Computed values

r²SCAN+rVV10 run on Ba2HfTe4 (space group C2/m) finished: mean atomic volume = 37.6 Å3/atom
HSE06 run on Cs₂GaF₅ (space group #123) finished: mean atomic volume = 22.1 Å3/atom
optB86b-vdW run on gamma-PdCl₂ finished: mean atomic volume = 22.0 Å3/atom; vs measured: PdCl2 (Pnnm): volume = 23.33 Å³/atom (diffraction)
r²SCAN+rVV10 run on BiHgOBr₂ (space group #12) finished: mean atomic volume = 24.1 Å3/atom